First-principles data

| crystal | symmetry | case | method | remark | result | experimental value |
|---|---|---|---|---|---|---|
| orthorhombic Cs2NaTaS4 | Fddd, orthorhombic | - | MACE-MPA-0 (machine-learned potential) | - | average volume per atom 37.1 A^3/atom | - |
| hexagonal LaGa2 | P6/mmm, hexagonal | (10-11) surface, 5.7 Å thick layer | PET-OMat-S (machine-learned potential) | - | γ_surf 0.77 J/m2 | - |
| rhombohedral Ga3Al2As4Sb | R3m, rhombohedral | (11-20) surface, 4.1 Å thick layer | PET-MAD-S 1.6 (machine-learned potential) | - | γ_surf 0.55 J/m2 | - |
| InBP2 | R3m | Te substituting for P (4-fold site), 1 in 14 | r2SCAN | - | a 3.683 Å; lattice constant c 19.12 Å; mean nearest-neighbor distance dNN of the dopant site 2.265 Å; relative change in mean atomic volume 2.538 % | - |
| tetragonal KLaTi2O6 | I-42m, tetragonal | (100) surface, 5.5 Å thick layer | HSE03 | - | calculated lowest direct bandgap 4.488 eV | - |
| monoclinic SnSSe | P2/m, monoclinic | - | HSE06 | - | calculated widest band gap in the vicinity of the Fermi level 1.488 eV; calculated gap between the highest occupied and lowest unoccupied levels 1.488 eV | SnSSe (alloy, P-3m1): band gap 1.59 eV (nanostructure, diffuse reflectance) |
| trigonal In3NPAs | P3m1, trigonal | - | MACE-MPA-0 (machine-learned potential) | - | bulk modulus B 71 GPa | - |
| Ba2TiO4 | I4/mmm | (001) surface, 13.5 Å film | PBEsol | - | ionisation energy 3.29 eV | - |
| trigonal In6PAs5 | P3m1, trigonal | neutral V(As) defect (site 4 of 5), calculated in a cell of 36 atoms | PBEsol | doubtful: the moment doesn't fit the electron count, so bands are partly filled on this k-mesh | calculated gap between the highest occupied and lowest unoccupied levels 0.000 eV | - |
| Hg2SeTe | R3m | Ag substituting for Hg (next to 3 Se and 1 Te), 1 in 14 | MACE-MPA-0+D3(BJ) (machine-learned potential) | - | substitutional energy 0.15 eV | - |
| monoclinic NaLiC2 | C2, monoclinic | neutral H(i) defect, calculated in a cell of 24 atoms | PBE0@PBE | - | calculated widest band gap in the vicinity of the Fermi level 3.248 eV; calculated gap between the highest occupied and lowest unoccupied levels 3.248 eV; total spin magnetic moment of the cell 1 μ_B; largest on-site spin moment 0.216 μ_B | - |
| monoclinic Mg5S3Se2 | Cm, monoclinic | (010) surface, 4.1 Å thick layer | PBEsol | - | γ_surf 0.49 J/m2 | - |
| orthorhombic BN | Fmm2, orthorhombic | neutral V(N) defect, N-rich limit, 24-atom supercell | LDA | doubtful: it includes the strain energy of another functional's geometry | formation energy E_f 8.76 eV | - |
| rhombohedral TaNbCN | R3m, rhombohedral | (11-20) surface, 7.9 Å thick layer | PET-OMat-S (machine-learned potential) | - | γ_surf 2.51 J/m2 | - |
| trigonal InGa2Al3N6 | P3m1, trigonal | Si(Ga) defect (site 1 of 2), with 25% silicon | PBEsol | - | calculated gap between the highest occupied and lowest unoccupied levels 0.000 eV | - |
| orthorhombic In2GaTe3 | Immm, orthorhombic | - | MACE-MPA-0 (machine-learned potential) | - | G_VRH 17.82 GPa; VRH-averaged elastic modulus E 46.51 GPa; polycrystalline Poisson's ratio ν (Hill average) 0.305; longitudinal sound velocity vl (polycrystalline) 3.139 km s⁻¹; aggregate shear-wave velocity VS 1.663 km s⁻¹; Debye temperature from elastic constants 179.5 K | - |
| monoclinic CoIr2 | C2/c, monoclinic | (001) surface, 10.8 Å thick layer | PBEsol | - | magnetization M 0.31 Bohr magnetons per atom | - |
| rutile SnO2 | - | - | PBE | - | a 4.816 Å; lattice constant c 3.230 Å; crystal density 6.680 g/cm3; mean nearest-neighbour distance 2.084 Å; shortest interatomic distance 2.084 Å | a = 4.75, c = 3.19 Å (rutile type), density 6950 kg/m³ (tetragonal, 293 K) |
| cubic Li3Ag | Fm-3m, cubic | (110) surface, 11.3 Å thick layer | PBE+D4 | doubtful: it includes the strain energy of another functional's geometry | γ_surf 0.69 J/m2 | - |
| R8 Si | - | Ga(Si) defect (site 1 of 2), site fraction 1/32 | r2SCAN | - | a 9.394 Å; lattice constant c 5.685 Å; average distance from the dopant site to its 4 nearest neighbors 2.437 Å; relative change in mean atomic volume 0.042 % | - |
| TaNi3 | Pmmn | Hf substituting for Ta, 1 in 8 | r2SCAN | - | density of states N(E) averaged over approximately EF ± 0.4 eV 0.602 states/eV per atom | - |
| orthorhombic In2AlNAs2 | Imm2, orthorhombic | (100) surface, 7.7 Å thick layer | PBE | - | ionisation energy 4.78 eV | - |
| monoclinic NiAl5 | P2/m, monoclinic | - | PET-OMat-S (machine-learned potential) | - | formation energy -0.15 eV/atom | - |
| CdGeBrCl5 | - | free-standing 2D crystal | r2SCAN | - | CBM effective mass 4.16 m0 | - |
| CdGa2S4 | Ama2 | - | LDA | doubtful: it includes the strain energy of another functional's geometry | formation energy -0.71 eV/atom | - |
| monoclinic Cd3InGaSnO8 | Cm, monoclinic | - | PBE | doubtful: it includes the strain energy of another functional's geometry | formation energy -1.34 eV/atom | - |
| monoclinic InGa4P3As2 | Cm, monoclinic | - | HSE06@PBE | - | calculated VBM–CBM gap 1.63 eV | - |
| rhombohedral MgCu3 | R-3m, rhombohedral | - | PET-OMAD-S (machine-learned potential) | - | C44 39.76 GPa; polycrystalline Poisson's ratio ν (Hill average) 0.362; longitudinal sound velocity vl (polycrystalline) 4.577 km s⁻¹; aggregate shear-wave velocity VS 2.127 km s⁻¹; Debye temperature from elastic constants 302.1 K | - |
| orthorhombic TaWSi4 | Cmmm, orthorhombic | (010) surface, 8.0 Å thick layer | PBEsol | - | mean nearest-neighbour distance 2.535 Å; film thickness t from the outermost nuclear positions 6.377 Å; shortest interatomic distance 2.515 Å | - |
| orthorhombic TiSe | Pnma, orthorhombic | (001) surface, 6.3 Å thick layer | r2SCAN | - | work function 4.08 eV | - |
| rhombohedral CrSiTe3 | R-3, rhombohedral | Ga(Si) defect, site fraction 1/6 | r2SCAN | doubtful: it includes the strain energy of another functional's geometry | substitutional energy 0.40 eV | - |
| δ′-NbN | - | (10-10) surface, 5.2 Å thick layer | PBEsol | doubtful: it includes the strain energy of another functional's geometry | γ_surf 2.42 J/m2 | - |